Calculated properties

## Mn3Ni6InGa2 (P-3m1), +2.4% biaxial strain in the (0001) plane
MACE-MPA-0 (machine-learned potential) results
volume per atom: 13.3 Å3/atom

## Sn (Ia-3), -2% uniaxial strain along [001]
DFT (PBEsol) results
volume per atom: 31.2 Å3/atom
experiment: unstrained Sn (I41/amd): volume = 27.06 Å³/atom (298 K, diffraction)

## LaZn (Pm-3m)
DFT (PBE) results
volume per atom: 26.7 Å3/atom
experiment: volume = 26.37 Å³/atom (diffraction)

## CoCu2Sn (P4mm)
DFT (PBEsol) results
volume per atom: 13.4 Å3/atom